DFT results

1. rock-salt GeS (space group Fm-3m): PBE+SOC Hill-averaged shear modulus GH 48.49 GPa, polycrystalline Young's modulus (Hill) 116.5 GPa, elastic tensor component C11 170.6 GPa, elastic tensor component C12 12.12 GPa, elastic tensor component C44 34.51 GPa, νH 0.201
2. Sc3Ga3WO12 (space group R3): PET-MAD-S 1.6+D3(BJ) (machine-learned potential) Hill-averaged shear modulus GH 74.85 GPa, polycrystalline Young's modulus (Hill) 195.0 GPa, elastic tensor component C11 235.4 GPa, elastic tensor component C12 97.16 GPa, elastic tensor component C13 127.5 GPa, elastic tensor component C33 340.2 GPa
3. TaAs (tantalum arsenide) (space group P6_3/mmc): MACE-MPA-0 (machine-learned potential) Hill-averaged shear modulus GH 111.1 GPa, polycrystalline Young's modulus (Hill) 286.2 GPa, structural energy difference relative to the I41md form 30.39 meV/atom
4. NaTaO3 (sodium tantalate) (space group R3c): DFT (PBEsol) Hill-averaged shear modulus GH 67.86 GPa, polycrystalline Young's modulus (Hill) 174.7 GPa, elastic tensor component C11 258.6 GPa, elastic tensor component C12 69.32 GPa, elastic tensor component C13 84.45 GPa
5. ordered ZnSe0.5Te0.5 (space group P3m1): Stillinger-Weber (force field) Hill-averaged shear modulus GH 32.72 GPa, polycrystalline Young's modulus (Hill) 86.13 GPa, elastic tensor component C11 132.3 GPa, elastic tensor component C12 63.27 GPa, elastic tensor component C13 49.14 GPa, elastic tensor component C33 118.8 GPa
6. Os-Fe-Ni compound OsFeNi6 (space group C2/m): MACE-MPA-0 (machine-learned potential) Hill-averaged shear modulus GH 111.3 GPa, polycrystalline Young's modulus (Hill) 289.0 GPa
7. ordered In0.75Ga0.25As (space group P-43m): DFT (PBE) (remark: doubtful: the k-mesh, or the interpolation on it, may be too coarse) Hill-averaged shear modulus GH 20.86 GPa, polycrystalline Young's modulus (Hill) 55.07 GPa, elastic tensor component C11 71.10 GPa, elastic tensor component C12 41.01 GPa, elastic tensor component C44 25.96 GPa, νH 0.320
8. CsGeFI2 (space group Pm): PET-MAD-S 1.6 (machine-learned potential) Hill-averaged shear modulus GH 2.89 GPa, polycrystalline Young's modulus (Hill) 7.66 GPa
9. Pt-Au compound PtAu (space group P-6m2): PET-OMAD-S (machine-learned potential) Hill-averaged shear modulus GH 46.73 GPa, polycrystalline Young's modulus (Hill) 131.3 GPa, energy relative to the CuPt-type phase 18.31 meV/atom, νH 0.405, longitudinal wave speed cL in a polycrystal 3.783 km/s, transverse acoustic velocity vT in polycrystalline form 1.515 km/s
10. Mg6WTeO12 (space group R-3): DFT (PBEsol) Hill-averaged shear modulus GH 68.43 GPa, polycrystalline Young's modulus (Hill) 175.7 GPa, elastic tensor component C11 235.2 GPa, elastic tensor component C12 91.98 GPa, elastic tensor component C13 89.58 GPa
11. alpha-germanium telluride: DFT (PBE) Hill-averaged shear modulus GH 24.55 GPa, polycrystalline Young's modulus (Hill) 59.05 GPa, elastic tensor component C11 88.94 GPa, elastic tensor component C12 17.43 GPa, elastic tensor component C13 18.06 GPa; vs experiment: shear modulus = 20 GPa (resonant ultrasound spectroscopy at room temperature), Young's modulus = 58.5 GPa (rhombohedral, ceramic, 300 K, derived from ultrasonic sound velocities)
12. CdHgSSe (space group P3m1): DFT (PBE) Hill-averaged shear modulus GH 14.85 GPa, polycrystalline Young's modulus (Hill) 40.32 GPa, elastic tensor component C11 68.18 GPa, elastic tensor component C12 40.21 GPa, elastic tensor component C13 32.56 GPa, elastic tensor component C33 77.97 GPa